Simulation summary

Pb4MoWO10 (Cm) was studied in DFT (PBE), where its D_calc equals 7.041 g/cm^3, its mean NN distance equals 1.998 Å, its lattice constant a equals 14.40 Å, its unit-cell edge length b equals 5.951 Å, its c-axis length equals 7.527 Å and its lattice angle β of the conventional cell equals 111.9 °.
an ordered Hf0.5Zr0.5N(11-20) slab (P-6m2, no. 187) (film thickness 7.9 Å) was studied in PET-OMAD-S (machine-learned potential), where its surface energy equals 2.53 J/m^2.
beta-RuP4 (P-1) was studied in DFT (PBEsol), where its lattice constant a equals 4.696 Å, its unit-cell edge length b equals 7.130 Å, its c-axis length equals 7.507 Å, its D_calc equals 4.878 g/cm^3, its mean NN distance equals 2.210 Å and its shortest interatomic distance equals 2.162 Å. Experiment gives it a = 4.713 Å (diffraction, on the paper's own axes) and a density of 4.84 g/cm³ (h (triclinic), 298 K, X-ray density).
HfZrNbGeO8 (P222, no. 16) was studied in MACE-MPA-0 (machine-learned potential), where its enthalpy of formation equals -2.93 eV/atom.
Within DFT (PBE), CaPd2Si2 (I4/mmm, no. 139) is found to have a near-Fermi-level density of states (DOS, window half-width ≈ 0.4 eV) of 0.510 states/eV per atom.
Within DFT (PBEsol), a Ti2CN(11-20) slab (R-3m, no. 166) (film thickness 8.9 Å) is found to have a calculated bandgap energy of 0.00 eV.
Within DFT (LDA), the (110) surface of MgZnO2 (P4/mmm) (12.6 Å film) is found to have a VBM depth below vacuum of 4.75 eV.
Sc2Hf2CuAg3 (I4mm, no. 107) was studied in DFT (PBEsol), where its bulk modulus equals 107 GPa.
Fe2Ni3 (Immm) was studied in DFT (PBE), where its enthalpy of formation equals -0.06 eV/atom.
Within DFT (r2SCAN), a neutral missing aluminum atom (site 2 of 3) in MoAl5 (P6322, no. 182) (supercell size: 48 atoms) (remark: doubtful) is found to have a near-Fermi-level density of states (DOS, window half-width ≈ 0.4 eV) of 0.255 states/eV per atom.
A neutral Ga vacancy in GaScO3 (R32) (40-atom cell) was studied in DFT (PBEsol), where its average nearest-neighbor outward relaxation at the defect site equals 0.227 Å and its largest host-atom relaxation distance equals 0.281 Å.
In3NAs2 (P3m1, no. 156) was studied in DFT (LDA), where its lattice constant a equals 3.990 Å and its c-axis length equals 10.00 Å.
ordered Sn0.5Ge0.25Si0.25 (R3m, no. 160) was studied in MACE-MPA-0 (machine-learned potential), where its G_H equals 15.72 GPa, its aggregate Young's modulus Y (VRH) equals 42.56 GPa, its elastic stiffness constant C11 equals 60.87 GPa, its elastic stiffness constant C12 equals 33.67 GPa, its elastic stiffness constant C13 equals 40.37 GPa and its elastic stiffness constant C33 equals 105.1 GPa.
A neutral H interstitial in LaYGeO5 (Pc) (32-atom cell) was studied in DFT (PBE), where its total spin magnetic moment of the cell equals 1 μ_B and its max. atomic spin moment m_s equals 0.128 μ_B.
Within DFT (LDA), Ag2Sb2Te3Se (I4/mmm, no. 139) (remark: doubtful: it includes the strain energy of another functional's geometry) is found to have an enthalpy of formation of -0.02 eV/atom.
Gold at the germanium position in rhombohedral germanium(II) telluride (-1.5% biaxial strain in the (0001) plane, 1/16 doping) was studied in DFT (PBEsol), where its lattice constant a equals 4.100 Å, its c-axis length equals 10.50 Å, its average nearest-neighbor distance at the 6-coordinate dopant site equals 2.922 Å and its change in average atomic volume equals -1.195 %.